CsBa2I4Cl in I4/mcm by r²SCAN+rVV10 → static ε<sub>r</sub> 13.2
Ac(HF2)3 in Pm-3 by DFT-HSE06 → static ε<sub>r</sub> 22.2
orthorhombic Y<sub>2</sub>SrO<sub>4</sub> in #62 by DFT-r2SCAN → static ε<sub>r</sub> 18.7 [experimental value: static permittivity 15.4 (polycrystal, microwave measurement at 11 GHz)]
monoclinic Zn<sub>2</sub>BaCl<sub>6</sub> in #3 by r²SCAN+rVV10 → static ε<sub>r</sub> 6.2
orthorhombic CdSiP<sub>2</sub> in #33 by r²SCAN+rVV10 → static ε<sub>r</sub> 11.9
InOBr in Pmmn by r²SCAN+rVV10 → static ε<sub>r</sub> 7.7
BaLu2S4 in P2/m by DFT-r2SCAN → static ε<sub>r</sub> 13.0
wolframite-type NbScO<sub>4</sub> by r²SCAN+rVV10 → static ε<sub>r</sub> 24.6
trigonal PtLi<sub>2</sub>N<sub>2</sub> in #164 by r²SCAN+rVV10 → static ε<sub>r</sub> 14.5
LiCaN in Pnma by r²SCAN+rVV10 → static ε<sub>r</sub> 12.0
SrI2 in Fm-3m by r²SCAN+rVV10 → static ε<sub>r</sub> 8.6
tetragonal ZnLiKSe<sub>2</sub> in #119 by DFT-r2SCAN → static ε<sub>r</sub> 10.4